trigonal ZnCd$_{5}$Se$_{3}$Te$_{3}$ [P3m1, No. 156] by HSE06 => CBM effective mass 0.11 m₀
NbNi3 [Pmmn] by r2SCAN => unit-cell edge length a 4.215 angstrom, b lattice parameter 5.065 angstrom, cell length c 4.511 angstrom, D$_{calc}$ 9.276 g/cm^3, average nearest-neighbor distance ⟨d$_{NN}$⟩ 2.503 angstrom, distance from niobium to the closest atom in its first coordination shell 2.537 angstrom; vs measured: a = 4.25, b = 5.11, c = 4.54 Å (diffraction, on the paper's own axes)
ilmenite-type calcium tin oxide, -1% (0001) biaxial strain by rigid-ion Morse (force field) => strain energy 2.310 meV per atom, direction-averaged in-plane stress σ$_{ip}$ (positive for tension) -2.813 GPa
orthorhombic Ru$_{3}$CuNi$_{2}$Pt$_{2}$ [Fmmm, No. 69], +1% (001) biaxial strain by PET-MAD-S 1.6 (machine-learned potential) => strain energy 2.451 meV per atom, direction-averaged in-plane stress σ$_{ip}$ (positive for tension) 2.961 GPa
monoclinic Eu$_{4}$O$_{4}$SeS [C2/m, No. 12] by SevenNet-l3i5 (machine-learned potential) => polycrystalline transverse sound velocity 2.244 km/s, Debye temperature Θ$_{D}$ from the average sound velocity 280.2 K
KSnClI2 [P21/m] by r2SCAN+rVV10 => minimum optical phonon frequency ω$_{min}$ at the Γ point (imaginary modes negative) 22.18 cm⁻¹
Cd4MgZnSe5Te [Cm], -1% biaxial strain in the (001) plane by N12 => strain energy 1.430 meV per atom, direction-averaged in-plane stress σ$_{ip}$ (positive for tension) -0.677 GPa
cubic GaCoMn$_{2}$ [F$\bar{4}$3m, No. 216], +3.6% equibiaxial strain in (001), other strain components zero by r2SCAN (remark: without LO-TO splitting) => top zone-centre optical mode 254 cm⁻¹